{"formula": "Cl₆HW", "sg": "P1̄", "xc": "HSE06 hybrid DFT", "calculated band gap [eV]": 1.31}
{"formula": "Fe₂GaZr", "sg": "Pmma", "xc": "r2SCAN meta-GGA", "mean Bader basin volume (Fe) [Å³]": 13.3, "mean Bader basin volume (Zr) [Å³]": 15.4, "mean Bader basin volume (Ga) [Å³]": 18.9}
{"formula": "InPt₂Sn", "sg": "P6̄m2", "xc": "r2SCAN meta-GGA", "mean Bader charge (Pt) [e]": -0.91, "mean Bader charge (In) [e]": 0.88, "mean Bader charge (Sn) [e]": 0.93}
{"formula": "ZrS3", "sg": "P21/m", "measured": "hole mass 0.49 m_e (along a, nano-ARPES)", "xc": "r²SCAN+rVV10", "hole mass (along b) [m_e]": 0.46, "hole mass (along a) [m_e]": 1.8, "hole mass (normal to the ab plane) [m_e]": 3.6}
{"formula": "Hf₂Nb₂Zn", "sg": "I4/mmm", "xc": "r2SCAN meta-GGA", "formation energy [eV/atom]": -0.11}
{"formula": "SbTa", "sg": "P4/nmm", "xc": "r²SCAN+rVV10", "colour CIELAB (L*)": 79, "colour CIELAB (a*)": -3, "colour CIELAB (b*)": 3, "colour CIELAB (C*)": 4}
{"formula": "C₄Nb₂ScTa", "sg": "P2/m", "xc": "r2SCAN meta-GGA", "unscreened plasma energy of free electrons [eV]": 5.31, "least unscreened plasma energy over polarisations [eV]": 5.12, "lowest plasmon [eV]": 22.35, "sunlight absorbed by an opaque piece [%]": 47, "daylight through a 10 nm film [%]": 42, "width of hyperbolic range [eV]": 0.00}
{"formula": "O₆Sr₃Ti₂", "sg": "Immm", "xc": "HSE06 hybrid DFT", "sizes of the largest moments within atomic spheres (Ti) [μB]": 0.42}